DFT results

CBrAs (R3m), -0.5% biaxial strain in the (0001) plane by HSE06+BSE → lowest direct exciton binding energy 2.636 eV, lowest bright exciton energy 3.305 eV
Hg1 N3 O6 Tl1 (R3, no. 146) by HSE → mass density 5.370 g/cm3, mean nearest-neighbor separation 1.516 Å, cell length a 7.838 Å, lattice parameter c 9.468 Å, average Hg-site bond length (9 nearest neighbors) 2.583 Å; vs observed: a = 7.73 Å (powder X-ray diffraction)
IrCoNi$_2$Al$_4$ (Fmmm, orthorhombic) by r²SCAN → enthalpy of formation -0.73 eV/atom
LaCoGe$_3$ (I4mm, tetragonal), -1% biaxial strain parallel to (001) by r²SCAN → volume 18.3 Å3/atom; vs observed: unstrained LaCoGe3 (I4mm): volume = 18.67 Å³/atom (diffraction)